Calculated properties

CCr2Ge MAX phase in P63/mmc; PBEsol; bulk modulus B: 208 GPa; vs measured: bulk modulus 182 GPa (compression to 50 GPa)
tetragonal O4TiZn2; r2SCAN; bulk modulus B: 179 GPa; vs measured: O4TiZn2 (alloy, Fd-3m): bulk modulus 162 GPa (synchrotron XRD in a diamond-anvil cell)
Ba3Cd2Sc2As2O5 in I4/mmm; r2SCAN; bulk modulus B: 80 GPa
CuCoO2 in C2/m; r²SCAN+U; bulk modulus B: 163 GPa
Cr3Cu2F21 in P-1; r²SCAN+U+rVV10; bulk modulus B: 16 GPa
high-pressure clinoenstatite (MgO3Si) in C2/c; r2SCAN; bulk modulus B: 121 GPa; vs measured: bulk modulus 104 GPa (clinoenstatite HP-C2/c, high-pressure phase)
Na7In2IO10 in C2/m; r2SCAN; bulk modulus B: 76 GPa
AlAsCd2S2 in R3m; r²SCAN+rVV10; bulk modulus B: 67 GPa
Gd6WO12 in R-3; r2SCAN; bulk modulus B: 150 GPa
MnRe3Ti2W10 in R-3m; r2SCAN; bulk modulus B: 280 GPa
CrS6Ti2V2 in R-3; r2SCAN; bulk modulus B: 93 GPa
CoHfP in Pnma; r2SCAN; bulk modulus B: 220 GPa
CaLuO6V2 in P21; r²SCAN+U; bulk modulus B: 195 GPa
tongbaite (C2Cr3), nonmagnetic calculation; r2SCAN; bulk modulus B: 340 GPa; vs measured: C2Cr3 (Pnma): bulk modulus 292 GPa (powder, synchrotron XRD in a diamond anvil cell to 44.5 GPa)
Nb4Si7Zn in C2; r2SCAN; bulk modulus B: 175 GPa
MgNa2Sc2Te5 in P3m1; r2SCAN; bulk modulus B: 35 GPa
Cr3Cu2S4Te in P6/mmm; r2SCAN; bulk modulus B: 53 GPa
La2Co15Ni2 in R-3m; r2SCAN; bulk modulus B: 138 GPa
Al4In3RbSe8 in P1; r²SCAN+rVV10; bulk modulus B: 23 GPa
Fe2O3 in P-6m2; r²SCAN+U; bulk modulus B: 87 GPa; vs measured: Fe2O3 (hematite, R-3c): bulk modulus 207 GPa
CaH6Sr2 in Pnma; r2SCAN; bulk modulus B: 42 GPa
Al2O6W in Pbcn; r²SCAN+U; bulk modulus B: 239 GPa
Co2Ge2PdPt in Amm2; PBEsol; bulk modulus B: 194 GPa
B32C17Ti17W16 in P-6m2; r2SCAN; bulk modulus B: 311 GPa
Ta3Re2C3 in I4/mmm; r2SCAN; bulk modulus B: 349 GPa
Ru2SbV in Fm-3m; r2SCAN; bulk modulus B: 220 GPa
TiCrB2 in Pmc21; r2SCAN; bulk modulus B: 260 GPa
Zn2Ti3O8 in P21; r2SCAN; bulk modulus B: 36 GPa
InRh2Sb in Pmn21; r2SCAN; bulk modulus B: 120 GPa
HfRh2Sn2 in Pmmn; r2SCAN; bulk modulus B: 142 GPa
HgNi2O3 in R-3m; r²SCAN+U; bulk modulus B: 156 GPa
NZr3 in Im-3; r2SCAN; bulk modulus B: 126 GPa